Calculated properties

When MgAl2Si10O24 (Cm) is calculated with r²SCAN, the bulk modulus is 37 GPa.

When Li2MgSiTe2Se2 (Pc) is calculated with r²SCAN, the bulk modulus is 30 GPa.

When Ruddlesden-Popper Ca4Ti3O10 is calculated with r²SCAN, the bulk modulus is 166 GPa.

When WAs2O7 (C2) is calculated with r2SCAN+U, the bulk modulus is 26 GPa.

We ran r²SCAN on WIr8Pb (I4/mmm) and found that its bulk modulus is 139 GPa.

When LuSc2SbO7 (Cmcm) is calculated with r²SCAN, the bulk modulus is 189 GPa.

When TiWN3 (Cmcm) is calculated with PBEsol, the bulk modulus is 300 GPa.

We ran r2SCAN+rVV10 on K3Na3Bi7Te14 (R-3) and found that its bulk modulus is 27 GPa.

We ran r²SCAN on Tl2Hf2O5 (P-1) and found that its bulk modulus is 45 GPa.

When NiZnAs (P4/nmm) is calculated with r²SCAN, the bulk modulus is 117 GPa.

We ran r²SCAN on LiFe2Ir4Ga (Pmm2) and found that its bulk modulus is 220 GPa.

When Pb26CrSe27 (I4/mmm) is calculated with r²SCAN, the bulk modulus is 50 GPa.

We ran r²SCAN on Hf2Ta4C5 (C2/c) and found that its bulk modulus is 255 GPa.

When CsLiMg4(BF4)10 (P-1) is calculated with r²SCAN, the bulk modulus is 5 GPa.

When PrCdPSe (P3m1) is calculated with r2SCAN+rVV10, the bulk modulus is 64 GPa.

We ran r²SCAN on B2 cobalt monosilicide and found that its bulk modulus is 216 GPa. As measured, CoSi (P213) has a bulk modulus of 207 GPa.

When Ni4Cu2Be3Si3 (P-3m1) is calculated with r²SCAN, the bulk modulus is 199 GPa.

We ran r²SCAN on barium cerate (Imma) and found that its bulk modulus is 119 GPa.

We ran r²SCAN on MnRu2Ga3 (P4/nmm) and found that its bulk modulus is 176 GPa.

We ran r²SCAN on Ca7Mn16BeAs16 (Pm) and found that its bulk modulus is 57 GPa.

When MgRhIr2O8 (Immm) is calculated with r²SCAN, the bulk modulus is 224 GPa.

When CuMg2AlTe4 (I-4) is calculated with r2SCAN+rVV10, the bulk modulus is 47 GPa.

When Na2Y3AgTe6 (C2/m) is calculated with r2SCAN+rVV10, the bulk modulus is 40 GPa.

We ran r²SCAN on Heusler Pd2MnGe (Fm-3m) and found that its bulk modulus is 149 GPa.